DFT results

Crystal  Symmetry  System  Method  Remark  Result  expt.
Hf4Ni7Ge6  Im-3m  -0.8% uniaxial strain along [001]  r²SCAN  -  density of states within about 0.4 eV of the Fermi level 0.721 states/eV per atom; energy relative to the unstrained cell 0.466 meV/atom; uniaxial stress, positive in tension -1.306 GPa  -
GaAlSb2  Pmn2_1  -  PBE  -  formation energy -0.2 eV per atom  -
baddeleyite-type TiO2  P21/c  -  r²SCAN  doubtful: it includes the strain energy of another functional's geometry  formation energy -3.3 eV per atom  TiO2 (phase not stated): formation enthalpy = -944.7 kJ/mol, or -3.264 eV/atom (298 K)
Li3VO4  Pmn21  -0.8% uniaxial strain along [010]  PBE  -  volume 11 Å³ per atom  unstrained Li3VO4 (Pmn21): volume = 10.65 Å³/atom (diffraction)
IrCo3Si4  Pm  -  PBEsol  -  mean distance from the Co site to its 10 nearest neighbours 2.508 Å  -
Sc2Pt8GaSb  R3m  at 3 GPa  PBEsol  -  theoretical band gap 0.0 eV  -
GaAlInN3  P3m1  -  PBEsol  without LO-TO splitting  highest zone-center phonon frequency 644 cm⁻¹  -
Nb2WMoS8  P3m1  +2% biaxial strain in the (0001) plane  r²SCAN+D3(BJ)  -  energy relative to the unstrained cell 11.84 meV/atom; mean in-plane stress, positive in tension 5.179 GPa  -
cesium manganese iodide (CsMnI3)  P6_3/mmc  +1% biaxial strain in the (0001) plane  MACE-MPA-0 (machine-learned potential)  -  energy relative to the unstrained cell 0.695 meV/atom; mean in-plane stress, positive in tension 0.255 GPa  -
Bi2TiFeO6  Amm2  -  r²SCAN  -  theoretical band gap 0.4 eV  -
ferroelectric SnPS3  -  -  rVV10  -  hole mass (harmonic mean over directions) 0.743 m_e  -
LiAlPI  P63mc  -2% biaxial strain in the (0001) plane  PBEsol  doubtful  density of states within about 0.2 eV of the Fermi level 0.158 states/eV per atom  -
LaYAl2O6  R32  +2.4% uniaxial strain along [0001]  HSE06  -  theoretical band gap 6.2 eV  -
HfSnO4  Pmn21  at 2 GPa  PBEsol  -  theoretical band gap 2.1 eV  -
moissanite-6H (silicon carbide)  -  started as P63mc  BLYP  doubtful: it includes the strain energy of another functional's geometry  energy relative to the R3m structure -0.27 meV/atom  -
Li5V4O8  F-43m  -  PBE  not the ground state  lattice constant a 8.431 Å; density 4.062 g/cm³; mean distance to the nearest neighbour 1.978 Å  -